| Crystal | Symmetry | experimental value | Method | Remark | Result |
|---|---|---|---|---|---|
| CaY2Ag2Au | I4mm | - | r²SCAN | - | electronic DOS in a window of about ±0.4 eV centered on the Fermi energy 0.625 states/eV per atom |
| K2 O6 Ru1 Ti1 | Amm2, #38 | - | r²SCAN | - | electronic DOS in a window of about ±0.2 eV centered on the Fermi energy 0.235 states/eV per atom |
| B1 Fe1 | P-6m2, #187 | B1 Fe1 (Pnma): volume = 8.23 Å³/atom (300 K, diffraction) | SCAN | - | cell volume per atom 8.0 Å³ per atom |
| Ru2 Si2 Zr1 | I4/mmm, #139 | - | PET-OMat-S (machine-learned potential) | without LO-TO splitting | highest-frequency Γ mode without LO–TO splitting 476 1/cm |
| LaYCN2O2 | P3m1 | - | GGA-PBEsol | - | elastic constant C33 205.2 GPa; elastic constant C44 10.77 GPa; Poisson's ratio (Hill) 0.399; aggregate compressional wave velocity V_P 5.612 km s⁻¹; transverse wave speed c_T in a polycrystalline solid 2.305 km s⁻¹; Debye characteristic temperature from elastic data 315.1 K |
| Ge4 N3 P5 | R3, #146 | - | optB88-vdW | - | electronic DOS in a window of about ±0.4 eV centered on the Fermi energy 0.328 states/eV per atom |
| Ir2PdZn4 | I4/mmm | - | BEEF-vdW | - | electronic DOS in a window of about ±0.2 eV centered on the Fermi energy 0.225 states/eV per atom |
| F1 H2 K3 | P-3m1, #164 | - | GGA-PBEsol | without LO-TO splitting | highest-frequency Γ mode without LO–TO splitting 794 1/cm |